Simulation summary

compound	symmetry	system	experiment	method	remark	result
Ag at the Σ7 (321)[-111] symmetric tilt grain boundary in fcc Cu	-	one solute atom per 0.96 nm²	-	RPBE	the same calculation in r2SCAN missed its lab check	min E$_{seg}$ vs. substitutional solute in bulk Cu (E$_{seg}$ < 0: segregation favored) -0.47 eV
splitting of BHOH* into co-products BH* and OH* on the (110) face of molybdenum	-	-	-	r2SCAN+rVV10//rev-vdW-DF2	the same calculation in rev-vdW-DF2 missed its lab check	E$_{TS}$ − E$_{IS}$, with the adsorbed reactant as initial state 1.00 eV
short-circuited NbN(111)/wz-Zn$_{0.67}$Mg$_{0.33}$O(0001)/NbN(111) heterostructure with each electrode terminated by its Nb plane	-	monodomain film with 8 cation planes, chemically ordered with the minority cation in zigzag chains, lattice mismatch taken up by straining the rocksalt NbN	-	PBEsol with a finer k-mesh on r2SCAN+rVV10 geometries	the same calculation in r2SCAN+rVV10 missed its lab check; an interface reacted; carriers spilled into the film in r2SCAN+rVV10, so barriers and fields reflect a pinned band edge, not the interface; includes any change in the interface's bonding	ferroelectric modulation of the electron barrier height (polarisation away from minus towards the electrode) 0.63 eV
α-cristobalite SiO$_2$(101) surface with a single-silanol density of 4.9 nm⁻²	-	reaction O-WCl4* + GeH4 → O-WHCl3* + GeH3Cl (ligand swap with a co-reactant; following O-H* + WCl5 → O-WCl4* + HCl; the grafted W is bonded to one O and one OH of the surface), 1.63 nm² slab cell	-	r2SCAN+rVV10	not checked against measurements	E$_{ads}$ of the unreacted molecule (negative = bound) -0.29 eV; reaction energy after desorption of the gaseous product, relative to the separated reactants 0.52 eV; ΔE$_{rxn}$ from the separated reactants to the adsorbed products, prior to desorption 0.09 eV; desorption energy E$_{des}$ (gaseous product) 0.43 eV
near-interface Si dangling bond (back bonds: 2 N, 1 O) in Si$_2$N$_2$O on Si(001)	-	3.5 Å into the amorphous Si2N2O from interface 1, total charge 0, reaction: Si-H + HF → Si-F + H2	-	RPBE + transition-state theory with a kT/h prefactor	one path at one site in one model; the products have a lower arrangement; not checked against measurements	log10 k$_r$ (s⁻¹, ZPE-corrected, T = 125 °C) -7.8; log10 k$_r$ (s⁻¹, ZPE-corrected, T = 400 °C) 0.9
ZrCp(NMe2)3 adsorbed on β-Si3N4(0001) with 6.0 NH2 and 6.0 NH per nm²	-	coverage 0.67 per nm², intact	-	ωB97M-V//r2SCAN+rVV10	not checked against measurements	adsorption energy E$_{ads}$ (negative = exothermic) -0.96 eV
amorphous InGaZnO4	-	Zn atom (bonded to 5 O; 4.00 Å from the defect) at interstitial H (charge -1; as a hydroxyl; nearest metals Zn at 2.6 Å, Zn at 2.7 Å, In at 2.7 Å, Ga at 3.1 Å and Ga at 3.3 Å)	-	DFT-r2SCAN	such values missed their lab check; a learned potential made the glass; metals trap two of the electrons, and in HSE06 such forms are almost never as stable as charge +1; includes a lasting rearrangement of the glass	⁶⁷Zn C_Q 21.9 MHz; EFG asymmetry parameter η 0.49
Si dopant on the Al sublattice at the (11-20)-plane 180° domain wall in wurtzite AlN	-	a-plane (armchair) inversion domain boundary, q = +1, one defect in every 107 Å² of boundary, no bowing during motion	-	LDA on r2SCAN+rVV10 geometries	not checked against measurements; uncorrected for its images' field, which can attract the wall	barrier to the wall stepping through the defect in the more favourable direction 2.495 eV; barrier to the wall stepping through the defect in the less favorable direction 2.495 eV; overall migration barrier of the domain wall past the defect in the easier direction 2.510 eV; highest overall energy barrier for domain-wall motion past the defect in the harder direction 2.510 eV
amorphous In-Ga-Zn-O (In:Ga:Zn = 1:4:1)	-	Zn atom (bonded to 4 O; 2.98 Å from the defect) at an O vacancy (charge 0; the missing O was bonded to 1 In and 1 Ga; nearest metals Ga at 1.6 Å, In at 1.7 Å, Ga at 2.8 Å, Zn at 3.0 Å and Ga at 3.7 Å)	-	DFT-r2SCAN	not checked against measurements; a learned potential made the glass; with the core hole its sign may differ	initial-state ΔBE(Zn 1s) vs. the Zn mean in the defect-free film -0.15 eV; defect-induced initial-state shift in the Zn 1s binding energy of the same atom 0.17 eV
gaseous AlFCl2	-	name: dichlorofluoroaluminium	-	B2GP-PLYP-D3(BJ)//ωB97X-D3(BJ)	not checked against measurements	vertical first electron affinity 0.10 eV; adiabatic electron affinity EA_ad 1.20 eV; anion VDE 2.48 eV
gas-phase dissociative ionization e⁻ + GeMe3(OSiMe3) → GeMe3⁺ + OSiMe3 + 2 e⁻	-	-	-	B2GP-PLYP-D3(BJ)//ωB97X-D3(BJ)	not checked against measurements	thermochemical threshold E$_{th}$(0 K) 11.16 eV
fluorinated α-Al$_2$O$_3$(0001), θ(F) = 15.3 nm⁻²	-	ligand transfer F* + AlCl3 → Cl* + AlFCl2, which hands Cl to a top Al atom (originally bonded to 3 O and 3 F), lateral cell area of 1.37 nm²	-	rev-vdW-DF2//r2SCAN+rVV10	r2SCAN+rVV10 missed its lab check on barriers; a surface atom is also pulled from its site	E(TS) − E(adsorbed state) 1.45 eV; saddle-point energy relative to the separated reactants 1.14 eV; energy barrier of the back reaction from the adsorbed products 0.38 eV
Rh1 Si1	No. 198	isolated 0.81 nm thick (111) slab, 12 atomic layers thick, inequivalent surfaces, Rh termination on top, cleaved 0.81 Å above the next Si plane, current in the [1-21] direction at 300 K	-	PBEsol + non-self-consistent spin-orbit coupling on rescaled r2SCAN geometries	not checked against measurements; very sensitive to the Fermi level	width-normalized ballistic conductance at ΔE$_F$ = -0.2 eV 2.67 G₀/nm; width-normalized ballistic conductance at ΔE$_F$ = -0.1 eV 3.56 G₀/nm; width-normalized ballistic conductance at ΔE$_F$ = +0.1 eV 1.13 G₀/nm; width-normalized ballistic conductance at ΔE$_F$ = +0.2 eV 0.120 G₀/nm
gas-phase reaction Ru(tmm)(CO)2 + SiH3NHSiH3 → RuH(N(SiH3)2)(tmm)(CO)2	-	second reactant: a molecular model of an imide bridge; surface modeled: silicon nitride; tmm: trimethylenemethane	-	ωB97M-V//ωB97X-D3(BJ)	not checked against measurements; the saddle lies below the product	enthalpy of activation at 298 K (singlet pathway, from separated reactants) 67.6 kJ mol⁻¹
Al3 Pt5	No. 55	-	formation enthalpy = -704 kJ/mol (quoted from the de Boer and Pretorius compilations)	r2SCAN+rVV10//rev-vdW-DF2	-	formation energy per atom -0.95 eV per atom
wz-GaN:Mg,Ti with 12.5% Mg and 12.5% Ti as percentages of all cation sites	-	fully relaxed, single Ga$_{36}$Mg$_6$Ti$_6$N$_{48}$ SQS, single domain	-	r2SCAN+rVV10	this method missed its lab check	d33 5.1 pm/V; d31 -2.2 pm/V; d15 -2.9 pm/V; d$_{33}$,f of a substrate-clamped film along the c axis 3.58 pm/V
V_Si near the interface of Si$_{0.5}$Ge$_{0.5}$ grown pseudomorphically on Si(001)	-	2.0 Å into the Si from interface 1, at a site bonded to 4 Si, Fermi level at the VBM of Si0.5Ge0.5, against Si	-	HISS	one site in one model; not checked against measurements	ΔE$_f$, charge state -2 5.67 eV
bare (0001) face of ruthenium	-	reaction Ru(EtCp)(NC4H4) → Ru(EtCp)* + NC4H4* (Ru(EtCp)(NC4H4) = (ethylcyclopentadienyl)(pyrrolyl)ruthenium), lateral cell area: 1.01 nm²	-	rev-vdW-DF2//r2SCAN+rVV10	r2SCAN+rVV10 missed its lab check on barriers; a higher saddle may lie on the way; crowded by its periodic images; the adsorbed molecule has a nearly broken bond	surface reaction barrier starting from the adsorbed state 0.77 eV
lanthanum-doped GaN, hexagonal BN-like polymorph with planarity enforced, 16.7% cation-site doping	-	epitaxial constraint: wurtzite-phase (0001), biaxial strain +3%, single quasirandom configuration, Ga$_{40}$La$_8$N$_{48}$	-	DFT-PBEsol	not checked against measurements	a-axis lattice parameter 3.416 Å; c-axis lattice constant 5.071 Å
a-InGaO (In:Ga = 3:1)	-	O atom (bonded to 3 In at 2.04 to 2.13 Å), non-defective cell, melt-quench realization 3	-	HSE06 on r2SCAN geometries	such values missed their lab check; a learned potential made the glass	¹⁷O quadrupole coupling C_Q (eQV_zz/h) 6.07 MHz
amorphous In-Ga oxide (In:Ga = 1:1)	-	O atom (neighbours Ga at 1.92 Å (which has 4 O), Ga at 1.97 Å (4 O), In at 2.26 Å (4 O); 2.54 Å from the defect) at an O vacancy (charge +1; the missing O was bonded to 3 In and 1 Ga; nearest metals In at 1.9 Å, In at 2.1 Å, Ga at 2.4 Å, In at 2.6 Å and In at 3.8 Å)	-	HSE06 on r2SCAN geometries	not checked against measurements; a learned potential made the glass; this form is never the stable one in HSE06	isotropic hyperfine interaction constant of the ¹⁷O nucleus -54.2 MHz; principal ¹⁷O HFCC (smallest in magnitude) -43.5 MHz; ¹⁷O hyperfine coupling A$_{yy}$ (intermediate-magnitude principal value) -43.8 MHz; oxygen-17 principal hyperfine parameter A of largest magnitude -75.3 MHz
antipolar Pbca phase of Hf$_{0.5}$Zr$_{0.5}$O$_2$ with Ca substituted on 3.12% of the cation sites and 1.56% of the O sites vacant for charge compensation	-	Zr$_{16}$Hf$_{15}$CaO$_{63}$ SQS supercell, one configuration, matched to the polar phase's (111) plane at +1% biaxial strain, own lowest-energy orientation	-	r2SCAN+rVV10	-	unit-cell volume per cation site 33.99 Å³; mean biaxial stress (tension positive) 4.8 GPa
ZnF$_2$ surface with (110) orientation	-	ligand transfer F* + HCl → Cl* + HF, which hands Cl to a top Zn atom (originally bonded to 5 F), lateral cell area of 1.65 nm²	-	r2SCAN+rVV10	not checked against measurements	ΔE$_r$ from isolated reactants to desorbed products -0.11 eV; ΔE$_{rxn}$ (separated reactants → adsorbed products, before desorption) -0.98 eV; desorption energy of the product molecule 0.88 eV; E$_{rxn}$ for the most stable form of the surface found, isolated reactants to isolated products -0.25 eV
dimerized Si(100) (2×1) with a monolayer of F, one on each dimer atom	-	surface Si atom (bonded to F and 2 Si, and to C of the adsorbate; 1.4 Å below the adsorbate-free surface's top heavy atom; one of 2 alike) beside reacted CO (inserted into a surface Si-Si bond), adsorption density 0.85 nm⁻²	-	r2SCAN ΔSCF on r2SCAN+rVV10 geometries	other products may be lower	Si 2p3/2 core-electron binding energy (CEBE) from the adsorbate-free substrate's vacuum level on a scale anchored to one measured line 106.70 eV; E$_B$(Si 2p3/2) − E$_B$(substrate Si 2p3/2) 1.16 eV; initial-state part of BE(Si 2p3/2) − BE(substrate Si 2p3/2) 0.60 eV; final-state contribution to the Si 2p3/2 core-level shift relative to the substrate peak 0.56 eV